When LuMn2Ge2 (space group No. 69) is calculated with HSE06, the computed VBM–CBM gap is 0.00 eV.

When Zn5CdS4Te2 (space group No. 8) is calculated with PBEsol+D3(BJ) (remark: doubtful: it includes the strain energy of another functional's geometry), the formation energy referenced to the Imm2 phases of Zn3S2Te and Cd3S2Te is 11.78 meV/atom.

We ran PBEsol on hexagonal Ga2S3 (space group P61) (+2% biaxial strain in the (11-20) plane, other dimensions held) and found that its strain energy is 4.972 meV/atom and its mean in-plane normal stress in the tension-positive convention is 1.778 GPa.

When InAl2N3 (space group No. 156) is calculated with HSE06, the computed smallest direct gap is 2.322 eV.

When Mg2AgInS4 (space group No. 8) is calculated with r²SCAN, the θD from the mean sound velocity is 259.8 K.

When V2Ir3In (space group P4/mmm) is calculated with vdW-DF2, the min. optical phonon freq. at Γ (imag. as negative) is 45.30 1/cm.

When In2TeSe (space group R3m) is calculated with r2SCAN+rVV10, the hole eff. mass (directional harmonic avg.) is 0.152 m_e.

When CdAs2 (space group No. 98) is calculated with LDA, the volume is 23.9 Å^3/atom.

When TaNb2Co6Cu3 (space group No. 71) is calculated with PET-OMat-S (machine-learned potential), the volume is 12.5 Å^3/atom.

We ran PET-OMAD-S+D3(BJ) (machine-learned potential) on In2Te5 (space group No. 87) (remark: without LO-TO splitting) and found that its maximum zone-center phonon frequency (no LO-TO splitting) is 198 1/cm.

When YTiC (space group P4/nmm) is calculated with r²SCAN, the min. optical phonon freq. at Γ (imag. as negative) is 124.6 1/cm.

We ran HSE06 on epsilon-TaN (space group No. 189) (remark: without LO-TO splitting) and found that its maximum zone-center phonon frequency (no LO-TO splitting) is 713 1/cm.

When Mn2FePb (space group No. 123) is calculated with vdW-DF-cx, the magnetic moment is 1.99 μ_B/atom.

When SnGe8Si3 (space group No. 25) is calculated with r²SCAN, the E_f is 0.04 eV/atom.

When W3MoS5Se3 (space group No. 156) ([11-20] axis strained uniaxially by +1.6%) is calculated with HSE06+D3(BJ), the volume is 17.7 Å^3/atom.

When Ga7P2Sb5 (space group R3m) is calculated with PET-MAD-S 1.6+D3(BJ) (machine-learned potential), the G_Hill is 33.91 GPa, the E_VRH is 85.07 GPa, the elastic constant C11 is 106.1 GPa, the elastic constant C12 is 35.00 GPa, the elastic constant C13 is 28.49 GPa and the elastic constant C33 is 123.6 GPa.

When Au2Ag8InSn (space group Cm) is calculated with HSE06, the N(E) within ~0.4 eV of EF is 0.237 states/eV per atom and the formation energy referenced to the Amm2 phases of AuAg4Sn and AuAg4In is 0.200 meV/atom.

We ran r2SCAN+SOC on Ti4TaV3Mn2 (space group Amm2) (+3% uniaxial strain along [100]) and found that its volume is 14.6 Å^3/atom.

We ran r²SCAN on ZnHfO3 (space group No. 161) ([1-100] axis strained uniaxially by +1.5%) and found that its strain energy is 1.807 meV/atom and its σ (uniaxial, tension positive) is 3.344 GPa.

When Li7TaO6 (space group R3) (-1.2% biaxial strain in the (0001) plane) is calculated with r²SCAN, the computed VBM–CBM gap is 5.05 eV.

When Ti4Bi2SbAs5 (space group No. 6) is calculated with HSE06, the computed VBM–CBM gap is 0.00 eV.

We ran B1WC on PbO (space group Imm2) (+0.8% biaxial strain in the (001) plane) and found that its computed smallest direct gap is 2.469 eV. When unstrained PbO (P4/nmm) is measured, the smallest direct gap is 2.84 eV (300 K, optical absorption).

When Hf5BN4 (space group I4/m) is calculated with AM05, the E_f is -1.67 eV/atom.

When WInO4 (space group P21/c) (-2.4% uniaxial strain along [100]) is calculated with r²SCAN, the lattice parameter a is 5.576 Å, the lattice parameter b is 4.830 Å, the cell length c is 5.663 Å, the mass density is 8.387 g/cm^3, the mean nearest-neighbor separation is 1.966 Å and the min. O–1NN distance is 1.916 Å.